| Crystal | Symmetry | Case | Method | Remark | Result | experimental value |
|---|---|---|---|---|---|---|
| L11 NiCu | - | (0001) biaxial strain, ε = -1.2% | EAM (force field) | - | strain energy 3.652 meV per atom; mean in-plane stress σ∥ (positive = tensile) -4.461 GPa | - |
| InGa4AlN6 | P3m1 | - | MACE-MPA-0 (machine-learned potential) | - | elastic stiffness c44 72.34 GPa | - |
| BaNa₂S₂ | P3̄m1, No. 164 | lattice fixed to that of BaAg₂S₂ | DFT-PBEsol | - | CBM effective mass 0.64 m_e | - |
| Ga₅AlN₆ | Cm, No. 8 | - | SevenNet-l3i5 (machine-learned potential) | - | heat of formation -0.66 eV per atom | - |
| BaPbZr₂O₆ | Pmm2, No. 25 | - | DFT-PBE | - | calculated lowest direct bandgap 3.517 eV | - |
| α-CsPbI3 | Pm-3m | at 1 GPa | r2SCAN+SOC | doubtful: the gap is so narrow that the bands may be crossed or inverted | calculated energy band gap 0.09 eV | - |
| W3MoSe8 | Pmm2 | +1.5% biaxial strain in the (010) plane | optB88-vdW | doubtful | CBM effective mass 0.68 m_e | - |
| HTaO₃ | R3̄, No. 148 | - | DFT-PBEsol | - | heat of formation -1.88 eV per atom | - |
| SnZrSe4 | I-4 | - | DFT-PBE | - | atomic volume 34.6 Å³ per atom | - |
| SnSi₂O₆ | C222, No. 21 | - | SCAN | - | CBM effective mass 0.62 m_e | - |
| SrMnCO₂ | Pmmm, No. 47 | ε_[100] = -1%, uniaxial | DFT-PBEsol | - | d_max from O to its first coordination shell 1.982 Å; average Poisson strain 0.213 % | - |
| NbMoS₂Se₂ | P3m1, No. 156 | (0001) biaxial strain, ε = -1.2% | DFT (LDA) | - | density of states within about 0.2 eV of the Fermi energy 0.466 states/eV per atom | - |
| Mo2S2SeTe | P3m1 | -1% uniaxial strain along [0001] | PBE+D3(BJ) | - | lattice parameter a 3.263 Å; lattice parameter c 12.51 Å; mass per unit volume 6.660 g/cm3; average nearest-neighbour interatomic distance 2.499 Å; smallest first-neighbour distance of molybdenum 2.425 Å; d_max from Mo to its first coordination shell 2.695 Å | - |
| WTeO6 | P4/mmm | at 5 GPa | DFT-PBEsol | - | density of states within about 0.2 eV of the Fermi energy 0.038 states/eV per atom | - |
| ordered HfS₁.₂Se₀.₈ | Cm, No. 8 | - | PBE+D3(BJ) | - | calculated lowest direct bandgap 0.641 eV | - |
| Si2CGe | P3m1 | -2% biaxial strain in the (10-10) plane | DFT-PBE | - | atomic volume 15.2 Å³ per atom | - |
| anti-Ruddlesden-Popper Sr4P2O | I4/mmm | - | DFT-PBE | - | bulk modulus K 50 GPa | - |
| ordered RuGe₀.₂₅Si₀.₇₅ | R3, No. 146 | - | PET-OMat-S (machine-learned potential) | - | elastic stiffness c44 74.43 GPa | - |
| LaLuAl₂O₆ | Fm3̄m, No. 225 | - | RPBE | - | heat of formation -2.91 eV per atom | - |
| Ba₃S₂Se | P6̄m2, No. 187 | - | PET-MAD-S 1.6 (machine-learned potential) | - | lowest zone-center optical phonon frequency (negative if imaginary) 52.63 cm⁻¹ | - |
| Ti₂TaCu₃ | P3m1, No. 156 | - | DFT-PBEsol | - | density of states within about 0.2 eV of the Fermi energy 1.070 states/eV per atom | - |
| GeSSe | - | nanosheet | DFT-r2SCAN | - | calculated energy band gap 0.26 eV | - |
| In5PSb4 | R3m | - | SCAN | doubtful | density of states within about 0.2 eV of the Fermi energy 0.038 states/eV per atom | - |
| Ba₂OTe | R3̄m, No. 166 | (112̄0) biaxial strain, ε = +1.5% | HSE06@PBE | - | calculated energy band gap 1.56 eV | Ba2OTe (P4/nmm): optical gap = 2.93 eV (for light polarised perpendicular to c, at an unstated temperature, by optical absorption, on a thin flake of a single crystal) |